Computed values

compound & space group & case & method & remark & result & expt. \\
\hline
orthorhombic CeNi$_{4}$Si & Cmmm, #65 & +1.5% (001) biaxial strain, out-of-plane dimension fixed & GGA-PBE & - & average nearest-neighbour interatomic distance 2.486 Å; minimum first-shell coordination distance d$_{min}$ of Ce 2.820 Å; maximum first-shell Ce–neighbour separation r$_{max}$ 3.271 Å & - \\
monoclinic Si$_{5}$C$_{7}$ & Cm, #8 & (010) in-plane biaxial strain of +1% & GGA-PBEsol & - & electronic density of states near the Fermi level (within about 0.4 eV) 0.103 states/eV per atom; strain-induced change in total energy 2.745 meV per atom; direction-averaged in-plane stress σ$_{ip}$ (positive for tension) 4.011 GPa & - \\
Co2NiAl3 & P-3m1 & - & EAM (force field) & - & V/N 13.1 A^3/atom & - \\
orthorhombic GaVO$_{4}$ & Pmc2$_{1}$, #26 & - & GGA-PBEsol & doubtful & electron effective mass m* 2.55 mₑ & - \\
MoB2 & P63/mmc & - & GGA-PBEsol & - & electronic density of states near the Fermi level (within about 0.4 eV) 0.279 states/eV per atom & - \\
WO2F2 & Pmc21 & +2% biaxial strain in the (100) plane & rev-vdW-DF2 & - & V/N 20.2 A^3/atom & - \\
orthorhombic TaNb$_{2}$N$_{3}$ & Immm, #71 & - & r²SCAN & - & V/N 10.7 A^3/atom & - \\
monoclinic OsIrTe$_{4}$ & P2/m, #10 & - & GGA-PBE & doubtful: it includes the strain energy of another functional's geometry & formation enthalpy 0.11 eV atom⁻¹ & - \\
4H-GaSe & - & +2.4% (0001) biaxial strain, out-of-plane dimension fixed & r²SCAN+D3(BJ)-ATM & doubtful & average high-frequency dielectric constant 6.715; static refractive index n(0) averaged over directions 2.591 & unstrained GaSe (phase not stated): electronic permittivity 7.443 (high frequency), refractive index 2.75 (single crystal, at 1547 nm) \\
tetragonal YScN$_{2}$ & P4/mmm, #123 & - & GGA-PBEsol & - & V/N 12.8 A^3/atom & - \\
orthorhombic ScPb$_{2}$TaO$_{6}$ & Pmm2, #25 & - & GGA-PBE & - & V/N 14.2 A^3/atom & - \\
monoclinic Al$_{3}$Ta$_{3}$N$_{8}$ & Pm, #6 & (001) in-plane biaxial strain of -1.5% & HSE06@PBE & - & calculated minimum direct band gap 3.707 eV & - \\
monoclinic Pb$_{2}$SSe & C2/m, #12 & - & GGA-PBE & doubtful & direction-averaged hole mass m$_{h}$ (harmonic mean) 0.132 mₑ & - \\
tetragonal Cs$_{2}$Na$_{2}$OBr$_{2}$ & I4/mmm, #139 & lattice parameters set to Rb$_{2}$Na$_{2}$OBr$_{2}$ values & HSE06@PBE & - & calculated electronic band gap 2.16 eV & - \\
monoclinic HfO$_{2}$ & P2$_{1}$/c, #14 & - & HSE06@PBE & - & calculated minimum direct band gap 6.000 eV & smallest direct gap 5.61 eV (monoclinic, powder, 300 K, diffuse reflectance) \\
purple plague (AuAl$_{2}$) & - & lattice parameters set to AuGa$_{2}$ values & GGA-PBEsol & - & electronic density of states near the Fermi level (within about 0.2 eV) 0.310 states/eV per atom; mean magnitude of the group velocity on the Fermi surface 10.94 10⁵ m/s; modulus of rigidity (Hill average) 39.49 GPa; E$_{Hill}$ 103.7 GPa; elastic stiffness c11 129.2 GPa; elastic stiffness c12 73.95 GPa & - \\
trigonal TiSn$_{2}$S$_{3}$Se$_{3}$ & P3m1, #156 & [1$\bar{1}$00] axis strained uniaxially by -2.4% & PBE+D3(BJ) & doubtful: the cells may differ in a second way, such as a distortion that only some of them made, so their differences needn't come from the stated change & strain-induced change in total energy 4.309 meV per atom & - \\
Cd3S2Se & C2 & - & MACE-MPA-0+D3(BJ) (machine-learned potential) & doubtful & V/N 20.9 A^3/atom & - \\
B20 CoSi & P213 & +3.6% biaxial strain in the (001) plane, other dimensions held & GGA-PBEsol & without LO-TO splitting & highest phonon wavenumber at q = 0 (without LO–TO splitting) 400 cm^-1 & unstrained CoSi (P213): highest zone-centre phonon 420 cm⁻¹ (single crystal, infrared reflectivity) \\
orthorhombic GeSi$_{7}$ & Amm2, #38 & +1% (100) biaxial strain, out-of-plane dimension fixed & DFT-LDA & - & electron effective mass m* 0.32 mₑ & - \\
orthorhombic AgFeSnO$_{4}$ & Pmc2$_{1}$, #26 & - & r²SCAN & - & maximum local spin moment 4.140 μB & - \\
tetragonal WMoCuAl$_{5}$ & P4/mmm, #123 & +1.6% (001) biaxial strain, out-of-plane dimension fixed & GGA-PBE & - & strain-induced change in total energy 8.099 meV per atom & - \\
trigonal FeMo$_{2}$ & P$\bar{3}$m1, #164 & P$\bar{3}$m1 chemical order, 42% hetero-pairs & PET-OMat-S (machine-learned potential) & - & formation enthalpy 0.13 eV atom⁻¹ & - \\
rhombohedral Li$_{3}$AuO$_{2}$ & R$\bar{3}$c, #167 & - & GGA-PBE & - & volumetric mass density 5.766 g/cm3; average nearest-neighbour interatomic distance 1.958 Å; unit-cell edge length a 6.123 Å; unit-cell parameter c 13.29 Å; average of the 2 shortest interatomic distances from the Li site 1.949 Å & - \\